DFT results

We ran DFT-PBEsol on 4H-SiC in No. 186 (relaxed from P63mc) and found that its calculated band gap is 2.11 eV. Experimentally, it has a band gap of 3.2 eV (4H, scanning tunnelling spectroscopy). We ran HSE03 on Ge₂Sc₂Te₅ in No. 164 (lattice parameters set to Ge₂Ga₂Te₅ values) and found that its calculated band gap is 0.73 eV. When CdZn₅O₆ in No. 8 ((010)-plane biaxial strain: -1.5%) is calculated with HSE06@PBE, the calculated band gap is 2.08 eV. When CsRbSnBr₂Cl₄ in No. 119 is calculated with DFT-PBE, the calculated band gap is 2.03 eV.